When Mn$_{2}$Te$_{2}$Zr$_{7}$ in Imm2 is calculated with r²SCAN, the density is 6.93 g/cm³, the energy above competing phases is 60 meV/atom, the cohesive energy is 5.03 eV/atom and the states at Fermi level is 0.75 per eV per atom. When RuOF in Pmn21 is calculated with r²SCAN, the density is 6.57 g/cm³, the energy above competing phases is 69 meV/atom and the cohesive energy is 4.73 eV/atom. When CaCdS2 in F-43m is calculated with r²SCAN, the density is 3.20 g/cm³, the energy above competing phases is 191 meV/atom and the cohesive energy is 3.71 eV/atom. When KCuHfSe3 in Cmcm (gap: HSE06, wavelength: 589, thickness: 500) is calculated with r²SCAN+rVV10 with independent particles and HSE06's gap, at long wavelengths, the long-wave refractive index by independent particles is 2.80 and the long-wave birefringence by independent particles is 0.475. When BNiTa in P$\bar{6}$2m is calculated with PBE, the energy of formation is -0.57 eV/atom. We ran HSE06 on Au$_{2}$Cu$_{3}$Na$_{5}$O$_{10}$ in C2/m and found that its theoretical least direct gap is 2.53 eV. We ran r²SCAN+rVV10 on F$_{4}$H$_{2}$Mg in Fdd2 and found that its volume is 8.7 Å³/atom. When CuO$_{3}$V in I4/mmm is calculated with r²SCAN+U, the density is 1.20 g/cm³. We ran r²SCAN+U on BaMg2Mo3O12 in P63/m and found that its volume is 17.4 Å³/atom. We ran PBE on Cu$_{2}$Eu$_{2}$NaP$_{3}$ in R$\bar{3}$m and found that its energy of formation is -0.78 eV/atom. We ran r²SCAN+U on BeMoO$_{4}$ (beryllium molybdate) in P3$_{1}$21 and found that its theoretical least direct gap is 4.57 eV. We ran PBE on YTi2Si2 in I4/mmm and found that its energy of formation is -0.70 eV/atom. When Ca3PBr3 in Pm-3m is calculated with r²SCAN+rVV10, the net moment is 0.00 μB/atom. When Na4CoO4 in P-421c is calculated with r²SCANh, the theoretical least direct gap is 2.67 eV and the density is 3.11 g/cm³. Experiment gives Na4CoO4 (triclinic, P-1) a density of 2.87 g/cm³ (directly measured, not X-ray density). When Cl$_{6}$Cs$_{2}$LiMn in P4$_{2}$/mnm is calculated with PBE, the largest atomic moment is 3.49 μB, the magnetisation is 0.17 T and the lead of parallel spins over the best other order is 1 meV per magnetic atom. We ran r²SCAN+U on Fe$_{2}$LuO$_{4}$ in Pm and found that its volume is 11.2 Å³/atom. In the lab, Fe2LuO4 (R-3m) shows a volume of 12.34 Å³/atom (diffraction).